Calculated properties

the δ′-niobium mononitride(11$\bar{2}$0) surface (film thickness 7.4 Å) was studied in GGA-PBEsol, where its work function equals 4.02 eV. Experimentally, NbN (phase not stated) has a work function of 3.92 eV.
Within r2SCAN meta-GGA, an atomically thin sheet of monoclinic YCI (#12) (2 layers thick) is found to have a work function of 4.36 eV.
A sheet of NbSe2 (P63/mmc) (2 layers) was studied in PBE+D3(BJ), where its work function equals 5.54 eV. In experiments on NbSe2 (P63/mmc), the work function is 5.9 eV.
An atomically thin sheet of Mo$_3$WSe$_2$Te$_6$ was studied in DFT-LDA (remark: doubtful), where its work function equals 4.70 eV.
Within GGA-PBE, the monoclinic TiW$_4$(100) surface (#12) (film thickness 19.4 Å) is found to have a work function of 4.43 eV.
Within PBE+D4, the tetragonal InAg$_3$(100) surface (#139) (film thickness 8.4 Å) is found to have a work function of 4.18 eV.
the tetragonal MnCo$_2$Pd(110) surface (#99) (film thickness 7.8 Å) was studied in r2SCAN meta-GGA, where its work function equals 4.47 eV.
Within GGA-PBEsol, the tetragonal VIr$_3$(100) surface (#139) (film thickness 5.7 Å) is found to have a work function of 5.11 eV.
Bromine at the tellurium position (Br$_{\mathrm{Te}}$) (4-fold site) in a sheet of lanthanum tritelluride (1/24 substitution) was studied in DFT-LDA, where its work function equals 5.71 eV.
Within GGA-PBEsol, the tetragonal SnIrO$_4$(110) surface (#109) (film thickness 4.6 Å) is found to have a work function of 5.86 eV.
the orthorhombic nickel monosilicide(110) surface (#59) (film thickness 8.9 Å) was studied in GGA-PBE, where its work function equals 4.77 eV. In the lab, NiSi (Pnma) shows a work function of 4.82 eV.
the orthorhombic MoPt$_2$(001) surface (#71) (film thickness 8.3 Å) was studied in GGA-PBEsol, where its work function equals 5.54 eV.
Within GGA-PBEsol, the tetragonal TiWRuCu(110) surface (#99) (film thickness 8.8 Å) is found to have a work function of 4.65 eV.
Within GGA-PBE, an atomically thin sheet of HfSnS$_2$Se$_2$ (remark: doubtful) is found to have a work function of 5.99 eV.
Within r2SCAN meta-GGA, a (010) surface slab of ordered Ta$_{0.25}$Nb$_{0.75}$Ru (around 12 Å in thickness, indices relative to the ordered structure's axes) is found to have a work function of 4.43 eV.
A (0001) surface slab of cerium sesquioxide (~12 Å thick, outermost O replaced by Se) was studied in r2SCAN meta-GGA, where its work function equals 5.69 eV.
the orthorhombic HfMoSi(001) surface (#62) (film thickness 8.2 Å) was studied in GGA-PBE, where its work function equals 4.27 eV.
the monoclinic CoPtSi$_2$(001) surface (#4) (film thickness 14.4 Å) was studied in GGA-PBE, where its work function equals 4.98 eV.
the monoclinic cesium chromium trichloride(010) surface (#12) (film thickness 14.2 Å) was studied in GGA-PBE (remark: not the ground state), where its work function equals 3.49 eV.
Within GGA-PBE, the (110) surface of RuNi (P4/mmm) (5.5 Å film) is found to have a work function of 4.81 eV.
the cubic NiPdSi(110) surface (#216) (film thickness 3.9 Å) was studied in GGA-PBEsol, where its work function equals 5.02 eV.
Within DFT-LDA, the cubic CoFe(110) surface (#221) (film thickness 11.9 Å) is found to have a work function of 4.88 eV.
the monoclinic ReCoSi$_2$(001) surface (#4) (film thickness 14.0 Å) was studied in GGA-PBEsol, where its work function equals 4.47 eV.
Within GGA-PBEsol, the monoclinic ordered CoGe$_{0.5}$Si$_{0.5}$(001) surface (#4) (film thickness 13.5 Å) is found to have a work function of 4.57 eV.
A (101) surface slab of Th$_2$Ag (slab thickness of about 9 Å) was studied in r2SCAN meta-GGA, where its work function equals 3.29 eV.
the hexagonal PtPdSi(10$\bar{1}$0) surface (#189) (film thickness 16.7 Å) was studied in GGA-PBEsol, where its work function equals 4.95 eV.
Within r²SCAN+SOC, the (100) surface of Ru5Rh2 (C2/m) (4.4 Å film) is found to have a work function of 4.69 eV.
the tetragonal HfSiS(100) surface (#129) (film thickness 3.5 Å) was studied in RPBE, where its work function equals 4.43 eV.
Within r²SCAN+D3(BJ), the rock-salt lanthanum monoselenide(110) surface (#225) (film thickness 12.8 Å) is found to have a work function of 2.25 eV.
Within rev-vdW-DF2+U, the orthorhombic TiIrO$_4$(100) surface (#65) (film thickness 9.6 Å) is found to have a work function of 6.15 eV.
Within GGA-PBEsol, a (001) surface slab of Sc$_2$InN$_3$ (roughly 10 Å in thickness, a {110} face of the cubic parent, outermost scandium substituted with gallium) is found to have a work function of 5.11 eV.
Within WC, the rutile vanadium dioxide(001) surface (#136) (film thickness 6.8 Å) is found to have a work function of 4.37 eV. As measured, VO2 (P21/c) has a work function of 4.81 eV.